DFT results

formula  space group  case  experimental value  functional  remark  result
antiperovskite Fe3RhN  -  under biaxial strain of -0.5% in the (001) plane  unstrained Fe3RhN (Pm-3m): net moment = 1.66 μB/atom (from the saturation magnetisation)  PBEsol  -  net magnetic moment 1.6 μB per atom
TaP  P-6m2  -  -  PBE  -  lowest optical phonon at the zone centre (negative if imaginary) 330.4 cm⁻¹
MgZn3S4  P3m1  -  -  PET-MAD-S 1.6+D3(BJ) (machine-learned potential)  -  shear modulus (Hill average) 28.54 GPa; Young's modulus (Hill average) 75.71 GPa; elastic constant C11 113.3 GPa; elastic constant C12 55.98 GPa; elastic constant C13 45.37 GPa; elastic constant C33 134.9 GPa
La5YO9  P3m1, #156  -  -  r²SCAN  doubtful  hole mass (harmonic mean over directions) 4.617 m_e
Na3Cl2F  I4/mmm, #139  fixed Ag3Cl2F cell  -  PBEsol  -  calculated band gap 5.0 eV
Li2PbPBi  P4mm, #99  -  -  MS2  -  density of states within about 0.2 eV of the Fermi level 0.387 states/eV per atom
ZnSiN2  R3m, #160  -  -  PET-OMat-S (machine-learned potential)  -  lowest optical phonon at the zone centre (negative if imaginary) 176.4 cm⁻¹
YZn5  P6/mmm, #191  -  -  PBE  -  formation energy -0.3 eV per atom
ordered Sn0.5Ge0.5S0.5Se0.5  Pm, #6  strained +0.75% in shear between [010] and [100]  -  GW (G0W0 from PBEsol)  -  calculated smallest direct gap 1.257 eV
ScCdInO4  R3m, #160  P = 2.5 GPa  -  HSE06  -  calculated band gap 2.8 eV
ordered PtIrGe0.5Si1.5  Pm, #6  -  -  PBEsol  -  density 13.08 g/cm³; mean distance to the nearest neighbour 2.415 Å; lattice constant a 5.456 Å; lattice constant b 3.571 Å; lattice constant c 6.070 Å; β of the conventional cell 90.14 °
KSc2CuO4  C2/m, #12  P = 4 GPa  -  PBEsol  -  calculated band gap 2.7 eV
ordered Na0.5Li0.5Cl  P4/mmm, #123  -  -  PET-MAD-S 1.6 (machine-learned potential)  without LO-TO splitting  highest zone-center phonon frequency 246 cm⁻¹
Li8VO6  R-3, #148  under biaxial strain of -1% in the (0001) plane  -  PBE  -  largest spin moment on one atom 0.965 μB; energy relative to the unstrained cell 1.418 meV/atom; mean in-plane stress, positive in tension -2.341 GPa
epsilon-CoSi  -  -  density = 6.582 g/cm³ (X-ray), a = 4.438 Å (B20 (FeSi type))  PBEsol  -  density 6.846 g/cm³; mean distance to the nearest neighbour 2.297 Å; lattice constant a 4.387 Å; mean distance from the Co site to its 13 nearest neighbours 2.511 Å
Be5Hf  P6/mmm, #191  -  -  r²SCAN  doubtful: it includes the strain energy of another functional's geometry  formation energy -0.3 eV per atom
half-Heusler YPtBi  -  uniaxial [001] strain of +1.6%, laterally clamped  -  PBEsol  without LO-TO splitting  highest zone-center phonon frequency 161 cm⁻¹
Co2Cu  P4/mmm, #123  fixed Ga2Cu cell  -  PBEsol  -  net magnetic moment 1.3 μB per atom
Lu  P63/mmc, #194  under biaxial strain of +3% in the (0001) plane  unstrained Lu (P63/mmc): volume = 29.69 Å³/atom (diffraction)  PET-OMAD-S (machine-learned potential)  -  volume 28 Å³ per atom
rhombohedral LaAlO3  R-3c  +1.6% uniaxial strain along [1-100]  -  LDA  -  energy relative to the unstrained cell 2.190 meV/atom; uniaxial stress, positive in tension 4.787 GPa
HfTaC2  P4/mmm, #123  -  Ta0.5Hf0.5C (alloy, rock salt, Fm-3m): density = 13.6 g/cm³ (X-ray diffraction)  r²SCAN  -  density 13.59 g/cm³; mean distance to the nearest neighbour 2.267 Å; lattice constant a 3.215 Å; lattice constant c 4.534 Å; mean distance from the Ta site to its 6 nearest neighbours 2.271 Å
Li2TaNbO6  R-3  +4.5% uniaxial strain along [0001]  -  PBE  -  volume 11 Å³ per atom
C2Si  P3m1, #156  -  -  LDA  -  volume 9 Å³ per atom
Bi2FeAlO6  R3  -  -  LDA+U  not the ground state  largest spin moment on one atom 4.142 μB
SiMoN2Cl4  Amm2, #38  -  -  GLLB-SC  -  mean electron effective mass 1.52 electron masses
ZrWSe4  P2/m, #10  -  -  GFN1-xTB (tight binding)  doubtful: it relaxed to a cell whose proportions differ from the given one's by over 8%  volume 21 Å³ per atom
ScIrSi3  I4mm, #107  -  -  PBEsol  -  density of states within about 0.2 eV of the Fermi level 0.314 states/eV per atom; shear modulus (Hill average) 41.68 GPa; Young's modulus (Hill average) 113.7 GPa; elastic constant C11 178.0 GPa; elastic constant C12 101.8 GPa; elastic constant C13 114.4 GPa
Ba2NiOF5  C2/c  -  -  PBE+U  -  lattice constant a 8.179 Å; lattice constant b 8.412 Å; lattice constant c 8.155 Å; β of the conventional cell 90.10 °
NbTi3Si2Ge2  Pmmm, #47  uniaxial [001] strain of +2%, laterally clamped  -  PBEsol  -  density of states within about 0.2 eV of the Fermi level 0.637 states/eV per atom; energy relative to the unstrained cell 3.937 meV/atom; uniaxial stress, positive in tension 4.644 GPa
Pt4Zn3Si3  P2/m, #10  -  -  PET-OMAD-S (machine-learned potential)  -  shear modulus (Hill average) 50.12 GPa; Young's modulus (Hill average) 135.9 GPa
cubic perovskite CaMoO3  Pm-3m, #221  -  -  r²SCAN  -  lowest optical phonon at the zone centre (negative if imaginary) -43.90 cm⁻¹
ordered In0.75Ga0.25Te0.5Se0.5  C2, #5  -  -  PET-MAD-S 1.6 (machine-learned potential)  -  formation energy -0.5 eV per atom